Compound  Space group  Case  Method  Volume [Å³ per atom]  lab value
monoclinic HfSnO4  C2/c, #15  -  PBEsol  11.3  -
monoclinic CsRb5OTe2  Cm, #8  -  PBEsol  36.8  -
ottemannite ditin trisulfide  -  -1.5% (001) biaxial strain  rVV10  24.2  unstrained Sn2S3 (Pnma): volume 23.34 Å³/atom (diffraction)
fluorite-type strontium difluoride  -  starting from the CaF2 prototype  LDA  15.2  volume 16.26 Å³/atom (diffraction)
wurtzite magnesium selenide  -  -  PBEsol+D3(BJ)  25.3  -
hexagonal aluminium diboride (AlB2)  P6/mmm, #191  under uniaxial strain of -0.5% in the [0001] direction  LDA  8.2  -
monoclinic BaHfP2O8  C2/m, #12  under uniaxial strain of +0.75% in the [001] direction  PBEsol  14.8  -
monoclinic ScHfTi2N4  P2/m, #10  -  SevenNet-l3i5 (machine-learned potential)  10.6  -
Al4AsSe3  I4/mmm  -  LDA  18.8  -
Sn6SiC  P3m1  -  r2SCAN+rVV10  27.9  -
monoclinic Hg3TeS2  C2, #5  -  r2SCAN  28.7  -
trigonal GaAl3AsBi3  P3m1, #156  -  r2SCAN+SOC  29.9  -
monoclinic Y6Sb3Te2Se  C2/m, #12  -  LDA+SOC  26.8  -
Mg3La3CuAu2Zn3  Imm2  -  r2SCAN  22.0  -
orthorhombic PbSi5C2  Amm2, #38  -  PBEsol  16.4  -
tetragonal Mo2CuAl  P4/mmm, #123  -  EAM (force field)  16.0  -